Calculated properties

PBEsol, with HSE06's band energies run on CdZnSe2 (space group P-4m2) finished: τm (holes) = 26 fs, μh along c (tetragonal, trigonal or hexagonal) = 50 cm²/Vs, mobility of holes along the most favourable axis, computed using full matrix elements = 72 cm²/Vs, absolute value of the Seebeck coefficient S at p = 10¹⁸ cm⁻³ (p-type, same model) = 420 μV K⁻¹, density of states effective mass m*d of holes from HSE06 bands = 0.57 m0, ab-plane electron mobility μe for tetragonal, trigonal or hexagonal symmetry = 840 cm²/Vs
first-order quasi-harmonic phonons in HSE06 (with r2SCAN's k-mesh correction) run on InLa2Te (space group Cmcm) finished: HSE06 equilibrium volume at room temperature with phonon contributions = 33.85 Å3/atom, proportion of the positive thermal expansion contribution cancelled by negative-Grüneisen phonons at room temperature in HSE06 = 0.00 %
GGA-PBEsol run on NaZn4Sb3 (space group P63/mmc), (11-20) surface finished: surface energy γ = 0.38 J m-2
r2SCAN's bands fitted to HSE06's (without spin-orbit coupling) run on ZnMg2O3 (space group Immm), temperature: 300, bands: hse06, carriers: electrons, doping: 19 finished: HSE06 band gap of the band structure used = 4.77 eV
HSE run on ThCu2K2S4 (space group C2/m) finished: theoretical Eg (direct) = 1.90 eV [experiment: band gap = 2.17 eV (optical measurement)]
r²SCAN run on Cu2MgSiTeSe3 (space group Cm), (001) surface (remark: may be polar) finished: surface energy γ = 0.82 J m-2
Boltzmann equation in r2SCAN run on Zn2TeO5 (space group C2/c) finished: off-diagonal fraction κOD/κL at room temperature (BTE, r2SCAN) = 14.45 %, ratio of maximum to minimum directional lattice thermal conductivity at room temperature from the Boltzmann transport equation with the r2SCAN functional = 1.61, smallest principal value of the lattice thermal conductivity tensor at room temperature from the Boltzmann transport equation with r²SCAN = 2.59 W/(m·K), r2SCAN Boltzmann-equation mean phonon linewidth relative to frequency at room temperature = 3.04 %, directionally averaged lattice contribution to the thermal conductivity at room temperature (DFT, r2SCAN) = 3.4 W/(m·K)
HSE run on HfBa2O4 (space group I4/mmm) finished: volume = 16.7 Å3/atom
HSE run on AgSrP (space group P6_3/mmc) finished: theoretical Eg = 0.89 eV
r²SCAN run on BaRhCd (space group C2/m) finished: formation energy from the elements = -0.32 eV per atom
r²SCAN run on inverse spinel Fe2NiO4 (space group Imma), (110)-oriented surface finished: E_vac − E_VBM = 4.96 eV
r²SCAN run on Ti4CN2 (space group Cmcm) finished: volume = 10.6 Å3/atom
r²SCAN run on YMnGaO5 (space group Pbam) finished: phonon MFP at 50% of cumulative κL at room temperature from the Boltzmann transport equation with r2SCAN = 78.8 nm, fractional four-phonon contribution to the inverse lifetime of heat-carrying phonons at room temperature from Boltzmann transport theory at the r2SCAN level = 2.6 %
HSE run on Cd4SeS3 (space group Pmn2_1) finished: theoretical Eg = 2.01 eV
derived from AMSET without the carriers' screening of phonons (r2SCAN's bands fitted to HSE06's, with spin-orbit coupling), and from the phonons' Boltzmann equation (r2SCAN+rVV10) run on Lu2TeS2 (space group Immm) finished: p-type zT_max at 600 K with κ_lat extrapolated from 300 K = 0.137
Boltzmann equation in r2SCAN+U+rVV10 run on VSr2Br6 (space group C2/m), temperature: 300 finished: lattice thermal conductivity anisotropy ratio κ_max/κ_min at room temperature (dispersion-corrected r2SCAN+U) = 2.6, avg. phonon Γ/ω (r2SCAN+U+vdW, 300 K) = 2.5 %, relative contribution of phonon coherences to the lattice thermal conductivity at room temperature (BTE, r2SCAN+U) = 6.00 %
DD-RSH-CAM with spin-orbit coupling run on InSe3 (space group P1) finished: theoretical minimum direct energy gap less the fundamental gap with the dielectric-dependent range-separated hybrid DD-RSH-CAM = 0.06 eV
HSE run on NbCu3O4 (space group I-42m) finished: theoretical Eg (direct) = 1.44 eV
r2SCAN+rVV10 run on ZnBe2Se3 (space group Cc) finished: theoretical Kane energy at the minimum direct band gap = 0.00 eV
r2SCAN+rVV10 run on ZrTe5 (space group Cmcm) finished: shear elastic modulus = 12 GPa, elastic modulus = 32 GPa [experiment: Young's modulus = 110 GPa (orthorhombic, single crystal, 298 K, approximate value, flexural, vibrating reed)]
r2SCAN+rVV10 run on InGa3Se4 (space group P63mc), (0001) surface finished: surface energy γ = 0.13 J m-2
HSE run on CdMoO6P (space group P2_1/c) finished: theoretical Eg (direct) = 2.78 eV
Boltzmann equation in r2SCAN+U, with Mn's mass set to 24.3 run on MnTi2O10P2 (space group P2_1/c), temperature: 300, grain: 20, mass of: Mn, mass: 24.3 (remark: without scattering by spins) finished: orientation-averaged phonon thermal conductivity at room temperature from the Boltzmann transport equation using r²SCAN+U and a modified mass for one element = 4.60 W/(m·K), lattice thermal conductivity along the most conductive direction at room temperature from the Boltzmann transport equation (r2SCAN+U, atomic mass of one element changed) = 5.38 W/(m·K), lattice thermal conductivity along the least conductive direction at room temperature (BTE, r2SCAN+U, atomic mass of one element modified) = 4.09 W/(m·K), lattice thermal conductivity anisotropy ratio κ_max/κ_min at room temperature (BTE, r2SCAN+U, one element's mass changed) = 1.32, average isotopically pure lattice thermal conductivity at room temperature (BTE, r2SCAN+U, atomic mass of one element modified) = 4.61 W/(m·K), a-axis lattice thermal conductivity at room temperature (BTE, r2SCAN+U, atomic mass of one element modified) = 4.94 W/(m·K)
r²SCAN run on Sc2SbS (space group R-3m) finished: shear elastic modulus = 53 GPa, elastic modulus = 131 GPa
r2SCAN+rVV10 run on In5PdLa (space group P4/mmm), (102)-oriented surface finished: surface energy γ = 0.99 J m-2
HSE06 with spin-orbit coupling run on SnGa2Te (space group I-42d) finished: theoretical Eg = 0.40 eV
r²SCAN run on Ga3AgCa2 (space group Cm) finished: volumetric mass density = 5.13 g cm⁻³, energy relative to the most stable decomposition products = 10 meV/atom, crystal binding energy relative to isolated atoms = 3.12 eV per atom, DOS at EF = 0.42 per eV per atom
strained cells' stresses (r2SCAN+rVV10) run on Ga4GeSb2Te (space group I-42m), temperature: 600, carriers: electrons, doping: 19 finished: longitudinal elastic modulus (AMSET input) = 99 GPa
AMSET without the carriers' screening of phonons (r2SCAN's bands fitted to HSE06's, with spin-orbit coupling) run on Al2ZnGeN4 (space group I-42m) finished: fraction of electron scattering due to polar phonons in the pure crystal at 900 K = 96 %, thermoelectric power factor (PF) anisotropy ratio, best/worst axis, with electron doping optimised for the best axis (AMSET, T = 900 K) = 1.0, maximum n-type power factor along the best axis at 900 K (AMSET) = 6.8 μW/(cm K²), electrical conductivity at an electron concentration of 10¹⁹ cm⁻³ and 900 K (AMSET) = 52 S/cm, AMSET-calculated mobility at 900 K for an electron concentration of 10¹⁹ cm⁻³ = 32 cm²/Vs
r2SCAN+rVV10 run on Sn3HgSbP (space group P2_1/m) finished: volumetric mass density = 7.26 g cm⁻³, energy relative to the most stable decomposition products = 83 meV/atom, crystal binding energy relative to isolated atoms = 2.86 eV per atom, DOS at EF = 0.30 per eV per atom
r2SCAN+U run on SrCuO4 (space group P-1) finished: volumetric mass density = 4.49 g cm⁻³, energy relative to the most stable decomposition products = 61 meV/atom
r²SCAN run on Fe5Ir4 (space group I4/mmm) finished: bulk modulus K = 230 GPa